NiCuAl (I4mm) | DFT-PBEsol | density of states within about 0.4 eV of the Fermi level: 0.430 states/eV per atom
WIr3O8 (R-3, #148), N incorporated on the O sublattice (N_O) (next to 3 Ir), 6.25% N | optB88-vdW | density of states within about 0.4 eV of the Fermi level: 0.248 states/eV per atom
ruthenium dioxide (P42/mnm, #136), neutral Ru vacancy defect (Vac_Ru), under +1% of biaxial strain in the (001) plane, 24-atom cell | DFT-PBEsol | density of states within about 0.4 eV of the Fermi level: 0.541 states/eV per atom
ditungsten boride (I4/mcm, #140), neutral interstitial H atom (H_i), 24-atom cell | DFT (r2SCAN) | density of states within about 0.4 eV of the Fermi level: 0.482 states/eV per atom
Ca3NbO4 (Pm-3m, #221), Na incorporated on the Ca sublattice (Na_Ca), 1 in 12 | DFT-PBEsol | density of states within about 0.4 eV of the Fermi level: 0.379 states/eV per atom
InSbTe3 (R3m), Br substituting for Te (next to 3 Sb), 16.7% Br | PBE+D3(BJ) | density of states within about 0.4 eV of the Fermi level: 0.314 states/eV per atom
WSiC2 (R3m) | DFT-PBE | density of states within about 0.4 eV of the Fermi level: 0.401 states/eV per atom
Pt2CuAl (P4/mmm, #123) | DFT (r2SCAN) | density of states within about 0.4 eV of the Fermi level: 0.207 states/eV per atom
Hf5Zr2N7 (Immm) | DFT (LDA) | density of states within about 0.4 eV of the Fermi level: 0.284 states/eV per atom
HfTaN2 (P-6m2, #187) | DFT (r2SCAN) | density of states within about 0.4 eV of the Fermi level: 0.332 states/eV per atom
SnGe6Si (P3m1, #156), Al incorporated on the Sn sublattice (Al_Sn), 1 in 4 | DFT-PBE (remark: doubtful) | density of states within about 0.4 eV of the Fermi level: 0.087 states/eV per atom
Ti2WSi2Ge4 (C2, #5) | DFT-PBEsol | density of states within about 0.4 eV of the Fermi level: 0.329 states/eV per atom | energy of mixing from Ti2WGe6 and Ti2WSi6 in the C222 structure: 22.11 meV/atom
hafnium indium carbide MAX phase | BLYP | density of states within about 0.4 eV of the Fermi level: 0.287 states/eV per atom
Nb2WMoS8 (P-6m2, #187) | DFT (r2SCAN) (remark: doubtful) | density of states within about 0.4 eV of the Fermi level: 0.350 states/eV per atom
ScTi3N4 (Pm-3m) | revPBE | density of states within about 0.4 eV of the Fermi level: 0.397 states/eV per atom
SnPtSe4 (P-3m1, #164), neutral Sn self-interstitial (Sn_i), 24-atom cell | optB88-vdW | density of states within about 0.4 eV of the Fermi level: 0.338 states/eV per atom
SnSi3 (C2, #5), neutral Sn vacancy defect (Vac_Sn), 32-atom cell | vdW-DF-C09 | density of states within about 0.4 eV of the Fermi level: 0.202 states/eV per atom
gold, substitutional Mn (Mn_Au), 1 in 27 | DFT-PBE (remark: doubtful) | density of states within about 0.4 eV of the Fermi level: 0.335 states/eV per atom
Zr4CN3 (R-3m, #166) | DFT-PBE | density of states within about 0.4 eV of the Fermi level: 0.301 states/eV per atom
NbW3 (P4/mmm, #123) | DFT-PBEsol (remark: doubtful) | density of states within about 0.4 eV of the Fermi level: 0.423 states/eV per atom | energy of mixing from Nb and W in the Im-3m structure: -47.11 meV/atom
Ta3Mn3Sb2 (Pmm2) | DFT (r2SCAN) | density of states within about 0.4 eV of the Fermi level: 0.786 states/eV per atom | spin polarisation near the Fermi level: 2.28 % | largest spin moment on one atom: 3.224 μB
triiron nitride (P6322, #182), S incorporated on the N sublattice (S_N), 1 in 6 | DFT (r2SCAN) | density of states within about 0.4 eV of the Fermi level: 0.542 states/eV per atom | spin polarisation near the Fermi level: -31.67 % | net spin moment of the cell: 48.35 μB | largest spin moment on one atom: 2.957 μB
ZrTaN2 (P-6m2, #187) | DFT-PBEsol | density of states within about 0.4 eV of the Fermi level: 0.359 states/eV per atom
MgRh6P4 (P-6m2, #187), As incorporated on the P sublattice (As_P) (9-fold site), 1 in 12 | DFT-PBEsol | density of states within about 0.4 eV of the Fermi level: 0.444 states/eV per atom
PtCuAl3 (P3m1, #156), neutral Pt self-interstitial (Pt_i), 30-atom cell | RPBE | density of states within about 0.4 eV of the Fermi level: 0.224 states/eV per atom
rocksalt hafnium carbide (Fm-3m, #225) | DFT-PBE | density of states within about 0.4 eV of the Fermi level: 0.146 states/eV per atom | shear modulus (Hill average): 181.4 GPa | Young's modulus (Hill average): 432.7 GPa | elastic constant C11: 496.4 GPa | elastic constant C12: 104.1 GPa | elastic constant C44: 172.1 GPa [experiment: shear modulus 179 GPa (rock salt), Young's modulus 424.4 GPa (298 K, density 11.94 g/cm3), C11 500 GPa (B1 NaCl, 298 K), C12 114 GPa (B1 NaCl, 298 K), C44 180 GPa]
VPtSi (F-43m, #216), Al incorporated on the Si sublattice (Al_Si), 25% Al | DFT (r2SCAN) (remark: doubtful) | density of states within about 0.4 eV of the Fermi level: 0.575 states/eV per atom | spin polarisation near the Fermi level: 54.01 % | net spin moment of the cell: 1.3 μB | largest spin moment on one atom: 1.636 μB
NbWSe4 (P-6m2), neutral H interstitial, 24-atom cell | DFT (r2SCAN) | density of states within about 0.4 eV of the Fermi level: 0.287 states/eV per atom
ThTc2Si2 (I4/mmm, #139), La incorporated on the Th sublattice (La_Th), under +1.6% of biaxial strain in the (001) plane (on the ordered crystal's own axes), 1 in 5 | BLYP | density of states within about 0.4 eV of the Fermi level: 0.861 states/eV per atom
HfSi5C4Ge2 (Pmm2, #25), N incorporated on the C sublattice (N_C) (site 1 of 4), 12.5% N | DFT (LDA) (remark: doubtful: the cells may differ in a second way, such as a distortion that only some of them made, so their differences needn't come from the stated change) | density of states within about 0.4 eV of the Fermi level: 0.229 states/eV per atom
SrIr2 (Fd-3m, #227) | vdW-DF-cx (remark: doubtful: the average over energy may be far from the value at the Fermi level itself, and can even change the other way) | density of states within about 0.4 eV of the Fermi level: 0.950 states/eV per atom
Si2CGe (R3m), Al substituting for Si (3-fold site), under +0.5% of biaxial strain in the (0001) plane (on the ordered crystal's own axes), 7.14% Al | DFT-PBE | density of states within about 0.4 eV of the Fermi level: 0.179 states/eV per atom